DFT results

Nb2Si3C5 (#156) was studied in HSE06 hybrid DFT, where its volume equals 12 Å³ per atom.

ordered AlAs0.75Sb0.25 (#25) ((001) in-plane biaxial strain of +1%) was studied in GGA-PBEsol, where its volume equals 25 Å³ per atom.

Within PET-OMat-S (machine-learned potential), anticotunnite lithium sulfide ((100) in-plane biaxial strain of -0.5%) is found to have a volume of 14 Å³ per atom. Experiment gives unstrained Li2S (Fm-3m) a volume of 15.62 Å³/atom (diffraction).

Within PET-OMAD-S (machine-learned potential), MgSe (P42/mnm) is found to have a volume of 27 Å³ per atom.

TiCrSi3C5 (#156) was studied in SevenNet-0 (machine-learned potential), where its volume equals 11 Å³ per atom.

NaBa4AuC2O10 (I-42m) (at 12 GPa) was studied in HSE06 hybrid DFT, where its volume equals 13 Å³ per atom.

Within PET-OMat-S (machine-learned potential), TiMoSi3C5 (P3m1) (+2% biaxial strain in the (0001) plane) is found to have a volume of 12 Å³ per atom.

Within MACE-MPA-0 (machine-learned potential), Sr4SnTe5 (#139) (+1.5% uniaxial deformation along [001]) is found to have a volume of 37 Å³ per atom.

Within BEEF-vdW, TaIrAuNi (I-4m2) is found to have a volume of 15 Å³ per atom.

Ca6Se3TeS2 (#12) was studied in GGA-PBEsol, where its volume equals 25 Å³ per atom.

Ti3Mo3AgAl (#146) was studied in r²SCAN+D3(BJ), where its volume equals 16 Å³ per atom.

MoPt2Zn (#123) was studied in vdW-DF-cx, where its volume equals 15 Å³ per atom.